Computed values

MgZnSi$_2$O$_6$ (R3) | GW (G0W0 from PBE) | calculated direct gap E$_g$,dir: 7.615 eV
IrPt2PdSi4 (Pm), +3% uniaxial strain along [001] | DFT (PBE) | calculated E$_g$: 0.00 eV
gamma-CuTi-type TiAg | MACE-MPA-0 (machine-learned potential) | mean atomic volume: 17.6 Å3/atom; vs experimental value: TiAg (P4/mmm): volume = 17.17 Å³/atom (diffraction)
ordered Cd$_{0.5}$Hg$_{0.5}$Te (P$\bar{4}$m2), pressure: 1 GPa | DFT (PBEsol) (remark: without LO-TO splitting) | highest optical phonon frequency at Γ: 154 1/cm
Ti$_3$C$_2$F (P$\bar{4}$m2) | DFT (PBE) | mean atomic volume: 11.7 Å3/atom
cubic lanthanum titanium trioxide (Pm$\bar{3}$m), (001) in-plane biaxial strain of -1.2% | WC | calculated E$_g$: 0.00 eV; vs experimental value: unstrained LaTiO3 (orthorhombic perovskite, Pnma): band gap = 0.2 eV (Mott gap)
hexagonal boron nitride | DFT-LDA | mean atomic volume: 8.8 Å3/atom; vs experimental value: volume = 9.04 Å³/atom (diffraction)
A15 Nb$_3$Ga, +3% axial strain in the [001] direction | DFT (PBE) | density of states within about 0.2 eV of the Fermi energy: 1.460 states/eV per atom | strain energy per atom: 6.997 meV/atom | axial stress under uniaxial loading (tensile positive): 4.848 GPa
W3SnSSe7 (P3m1), -2.4% biaxial strain in the (0001) plane, other dimensions held | PBE+D3(BJ) | density of states within about 0.4 eV of the Fermi energy: 0.185 states/eV per atom | strain energy per atom: 16.26 meV/atom | avg. in-plane stress (+ = tension): -5.312 GPa
ordered Sc$_{0.6}$Ga$_{0.4}$N (C2/m), (100) in-plane biaxial strain of -2.25% | PET-OMAD-S+D3(BJ) (machine-learned potential) | strain energy per atom: 14.80 meV/atom | avg. in-plane stress (+ = tension): -10.57 GPa
W6PtAl (Pm-3) | EAM (force field) | B$_0$: 282 GPa
TiPtSi (F$\bar{4}$3m), (001) in-plane biaxial strain of -2.4% | SevenNet-0 (machine-learned potential) | mean atomic volume: 17.0 Å3/atom
B1 rubidium bromide, pressure: 0.5 GPa | r2SCAN meta-GGA | a: 6.852 Å | crystallographic density D$_x$: 3.415 g/cm^3 | mean nearest-neighbor separation: 3.426 Å | smallest first-neighbour distance of bromine: 3.426 Å | longest center-to-vertex distance in the Br coordination polyhedron: 3.426 Å | ΔV/V$_0$: -3.201 %; vs experimental value: RbBr (Fm-3m) at ambient pressure: density = 3.35 g/cm³ (single crystal, 300 K); RbBr (rock salt, Fm-3m) at ambient pressure: a = 6.88 Å
Sc3InN4 (R-3m), at 15 GPa | DFT (PBEsol) | ΔV/V$_0$: -6.182 %
Sn2CdSeTe2 (P3m1) | DFT (PBE) | elastic stiffness c44: 20.71 GPa | Hill-averaged Poisson ratio: 0.370 | longitudinal sound speed in the polycrystalline material: 3.157 km s⁻¹ | shear sound speed (polycrystalline): 1.434 km s⁻¹ | θ$_D$ from the mean sound velocity: 154.8 K
SrY$_2$CoO$_5$ (Immm), (110)-layered antiferromagnetic order | DFT (PBEsol) | crystallographic density D$_x$: 5.750 g/cm^3 | mean nearest-neighbor separation: 2.180 Å
HfTaNbN3 (Imm2), +1.2% uniaxial strain along [001] | PET-OMat-S (machine-learned potential) | mean atomic volume: 11.3 Å3/atom
zirconium silicate (ZrSiO$_4$) (R$\bar{3}$m), pressure: 4 GPa | WC | mean atomic volume: 21.9 Å3/atom; vs experimental value: ZrSiO4 (I41/amd) at ambient pressure: volume = 10.94 Å³/atom (diffraction)
HfSSe (C2/m), at 6 GPa | HSE06 hybrid DFT (remark: doubtful: the step to a band edge, which was taken from another method's bands, may not hold here) | calculated E$_g$: 0.32 eV
LiGd2Ge2Si (Pnnm) | PBE+U | a: 10.63 Å | lattice parameter b: 11.19 Å | lattice constant c: 4.244 Å
CGeSi$_4$ (Imm2) | PET-MAD-S 1.6 (machine-learned potential) | Hill-averaged shear modulus G$_H$: 66.75 GPa | modulus of elasticity (Hill average): 166.8 GPa | Hill-averaged Poisson ratio: 0.249 | Vickers hardness predicted by an empirical model: 10.08 GPa | longitudinal sound speed in the polycrystalline material: 7.822 km s⁻¹ | shear sound speed (polycrystalline): 4.520 km s⁻¹
SnSi2O6 (C2) | DFT (PBEsol) | a: 9.200 Å | lattice parameter b: 4.869 Å | lattice constant c: 5.686 Å | crystallographic density D$_x$: 3.532 g/cm^3 | mean nearest-neighbor separation: 1.662 Å | lattice parameter β (conventional cell): 90.72 deg
HfCo2 (Fd-3m), at 3 GPa | DFT-LDA | a: 6.670 Å | crystallographic density D$_x$: 13.27 g/cm^3 | mean nearest-neighbor separation: 2.494 Å | smallest first-neighbour distance of hafnium: 2.765 Å | longest center-to-vertex distance in the Hf coordination polyhedron: 2.888 Å | ΔV/V$_0$: -1.232 %; vs experimental value: HfCo2 (MgCu2 type, Fd-3m) at ambient pressure: a = 6.908 Å
AlB2N3 (Cmc21), at 16 GPa | r2SCAN meta-GGA | a: 2.676 Å | lattice parameter b: 14.46 Å | lattice constant c: 4.267 Å | crystallographic density D$_x$: 3.646 g/cm^3 | mean nearest-neighbor separation: 1.589 Å | smallest first-neighbour distance of aluminum: 1.791 Å